First-principles data

Calculations on aluminium oxychloride (AlOCl) (Pmmn, No. 59) (+2% uniaxial strain along [100]) with PBE+D3 yield a calculated smallest direct gap of 5.825 eV.
Calculations on PbTi2SnO6 (lead titanium tin oxide) (P4/mmm, No. 123) with HSE06 yield a calculated smallest direct gap of 2.340 eV.
With r2SCAN, we obtain for lithium ditungstate (Li2W2O7) (P-1, No. 2) a calculated smallest direct gap of 4.001 eV. Experimentally, it has a band gap of 4.03 eV (powder, UV-Vis diffuse reflectance).
Calculations on Sr2LaNbO6 (Pmm2) (-3% biaxial strain in the (001) plane) with PBE0@PBE yield a calculated smallest direct gap of 5.253 eV.
With r2SCAN, we obtain for Cu2In2S3Se (C2) (+1% uniaxial strain along [010]) a calculated smallest direct gap of 0.272 eV. Experiment gives CuInS1.5Se0.5 (alloy, I-42d) a band gap of 1.3 eV (film, spray pyrolysis).
With HSE06@PBE, we obtain for PbH2GeO4 (I-42d, No. 122) (at 6 GPa) a calculated smallest direct gap of 5.337 eV.
With GW (G0W0@LDA), we obtain for titania (TiO2) (P4_2/nmc, No. 137) a calculated smallest direct gap of 3.926 eV. In the lab, TiO2 (anatase, I41/amd) shows a smallest direct gap of 3.5 eV.
With HSE06@PBE, we obtain for tin(IV) sulfide (SnS2) (Fd-3m, No. 227) (+0.5% biaxial strain in the (001) plane) a calculated smallest direct gap of 2.063 eV. In the lab, unstrained SnS2 (CdI2 type (C6), P-3m1) shows a smallest direct gap of 2.88 eV (direct transition, optical absorption).
Calculations on Ba2CaAs2 (barium calcium arsenide) (Cmc2_1, No. 36) (+1.2% biaxial strain in the (001) plane) with HSE06@PBE yield a calculated smallest direct gap of 1.604 eV.
Calculations on GeSiO2S2 (C2) (+0.75% shear strain between [010] and [100]) with revPBE+D3(BJ) yield a calculated smallest direct gap of 2.351 eV.
With WC, we obtain for MgZnO2 (R3m) (+2% biaxial strain in the (0001) plane) a calculated smallest direct gap of 1.531 eV. When MgZnO2 (alloy, P63mc) is measured, the band gap is 4.5 eV (film).
With GW (G0W0@PBE), we obtain for ordered Hf0.5Ti0.5O2 (I-4m2, No. 119) a calculated smallest direct gap of 4.296 eV.